PbBrF in P4/nmm, no. 129 by BLYP (remark: it relaxed far from the starting structure) => a 4.179 Å, lattice parameter c 14.027 Å [measured: a = 4.18, c = 7.59 Å (PbFCl type)]
TiS3 in P21/m by BLYP (remark: it relaxed far from the starting structure) => a 5.202 Å, lattice constant b 3.489 Å, lattice parameter c 14.203 Å, ∠(a, c) 92.08 degrees [measured: a = 4.973, b = 3.405, c = 8.815 Å (powder XRD at room temperature, on the paper's own axes)]